Computed values

compound, space group, system, functional, remark, highest optical phonon frequency at Γ [cm-1], observed
rock-salt ThN, Fm-3m, -, MACE-MPA-0 (machine-learned potential), without LO-TO splitting, 277, -
In2AlN2As, P3m1, -, PET-OMat-S (machine-learned potential), without LO-TO splitting, 553, -
MgY2Te4, P-6m2, -, DFT (LDA), without LO-TO splitting, 248, -
intermetallic Ag4GaAl7, R3m, -, MACE-MPA-0 (machine-learned potential), without LO-TO splitting, 237, -
MgAg, Pm-3m, on the lattice of MgPd, SevenNet-l3i5 (machine-learned potential), without LO-TO splitting, 239, -
intermetallic K2TlIn, F-43m, -, PBE+D3(BJ), without LO-TO splitting, 136, -
SnGe4 (tin germanide), I-4m2, -, SevenNet-l3i5 (machine-learned potential), without LO-TO splitting, 221, -
sodium hexafluorophosphate (NaPF6), Fm-3m, -, DFT-PBEsol, without LO-TO splitting, 808, -
MgCdTe2 (magnesium cadmium telluride), P-4m2, -, DFT-PBE, without LO-TO splitting, 247, -
hcp metallic silver, -, -, GFN1-xTB (tight binding), without LO-TO splitting, 161, -
fluorite-type cobalt disilicide, -, shear strain of +1.5% between the [001] and [110] directions, DFT-PBE, without LO-TO splitting, 334, -
AlBP2, R3m, -, DFT-PBEsol, without LO-TO splitting, 706, -
CaPbSn2O6 (calcium lead tin oxide), P4/mmm, -, MACE-MPA-0 (machine-learned potential), without LO-TO splitting, 752, -
GaP, R-3m, -, DFT-r2SCAN, without LO-TO splitting, 466, GaP (F-43m): highest zone-centre phonon 364.8 cm⁻¹ (far-infrared ellipsometry)
intermetallic CoMo, Pm-3m, at the lattice parameters of WMo, PET-OMat-S (machine-learned potential), without LO-TO splitting, 107, -
Fe3Pt4Ni5, Pmmm, -, MACE-MPA-0 (machine-learned potential), without LO-TO splitting, 242, -